Crystal; Symmetry; System; Theory; Result; expt.
Zn5Se2Te3; Cm; -; GGA-PBE; "a-axis length 7.351 Å; cell length b 4.245 Å; cell length c 17.45 Å"; -
SiSe2; P21/c; -; r2SCAN+D3(BJ); "a-axis length 6.308 Å; cell length b 16.98 Å; cell length c 6.172 Å; lattice angle β of the conventional cell 100.8 °"; -
SnGe7; Pmm2; Sb substituting for Sn, 1 in 4; LDA; "a-axis length 4.065 Å; cell length b 13.25 Å; cell length c 7.060 Å; average distance from the dopant site to its 4 nearest neighbors 2.628 Å; ΔV/V (per-atom volumes) 0.609 %"; -
BiSbI6; R3; -; PBE+D3(BJ); "a-axis length 7.460 Å; cell length c 20.56 Å; calculated density 5.492 g/cc; average nearest-neighbor distance 3.041 Å; average interlayer distance d 6.853 Å"; -
SiGe; P3m1; substitutional Sb impurity at the Ge site (Sb_Ge) (site 1 of 3), 1 of 12 replaced; GGA-PBEsol; "a-axis length 3.953 Å; cell length c 9.597 Å; average distance from the dopant site to its 4 nearest neighbors 2.583 Å; ΔV/V (per-atom volumes) 1.737 %"; -
MgCd2Zn3O6 (magnesium cadmium zinc oxide); Cm; substitutional Sn impurity at the Cd site (Sn_Cd) (site 2 of 2), 1 of 6 replaced; r²SCAN; "a-axis length 12.52 Å; cell length b 3.348 Å; cell length c 7.873 Å; average distance from the dopant site to its 4 nearest neighbors 2.102 Å; ΔV/V (per-atom volumes) 0.111 %"; -
GaN (gallium nitride); -; (0001) biaxial strain, ε∥ = +4.5%; GGA-PBE; "a-axis length 3.364 Å; cell length c 5.145 Å"; unstrained GaN (wurtzite, P63mc): a = 3.189, c = 5.186 Å (quoted experimental value)
In3NPAs; P3m1; substitutional Ge impurity at the As site (Ge_As), 1 of 9 replaced; GGA-PBEsol; "a-axis length 3.965 Å; cell length c 9.994 Å; average distance from the dopant site to its 4 nearest neighbors 2.568 Å; ΔV/V (per-atom volumes) -0.109 %"; -
Ag-Cu-Al compound AgCuAl; Imm2; substitutional Cd impurity at the Al site (Cd_Al), Cd doping level: 20%; GGA-PBEsol; "a-axis length 3.110 Å; cell length b 3.170 Å; cell length c 8.834 Å; average distance from the dopant site to its 14 nearest neighbors 2.877 Å; ΔV/V (per-atom volumes) 2.750 %"; -
orthorhombic Sb2Se3; Pnma; -; rev-vdW-DF2; "a-axis length 11.90 Å; cell length b 4.020 Å; cell length c 11.45 Å"; a = 11.788, b = 3.979, c = 11.635 Å (300 K, powder XRD, on the paper's own axes)
CuAlTe2; I-42d; -; GGA-PBE; "a-axis length 6.103 Å; cell length c 12.09 Å"; a = 5.976, c = 11.8 Å (chalcopyrite, 298 K)
ZrTiSi4 (zirconium titanium silicide); Amm2; -; GGA-PBEsol; "a-axis length 3.604 Å; cell length b 3.593 Å; cell length c 14.02 Å"; -
AgInTe2 (silver indium telluride); R3m; substitutional Cu impurity at the Ag site (Cu_Ag), 1 of 7 replaced; GGA-PBE; "a-axis length 4.631 Å; cell length c 22.34 Å; average distance from the dopant site to its 4 nearest neighbors 2.606 Å; ΔV/V (per-atom volumes) -1.827 %"; -
Li3NbS4 (lithium niobium sulfide); P-43m; substitutional Cl impurity at the S site (Cl_S), 1 of 16 replaced; r²SCAN; "a-axis length 6.048 Å; average distance from the dopant site to its 4 nearest neighbors 2.626 Å"; -
Bi7Sb; R3m; Ge substituting for Bi (site 2 of 3), 3.57% Ge; GGA-PBE; "a-axis length 9.024 Å; cell length c 12.28 Å; average distance from the dopant site to its 3 nearest neighbors 2.881 Å; ΔV/V (per-atom volumes) -0.853 %"; -
InGaZnO4; R3m; F substituting for O (next to 1 Ga and 3 Zn), 1 in 16; GGA-PBE; "a-axis length 3.375 Å; cell length c 26.52 Å; average distance from the dopant site to its 4 nearest neighbors 2.212 Å; ΔV/V (per-atom volumes) 2.283 %"; -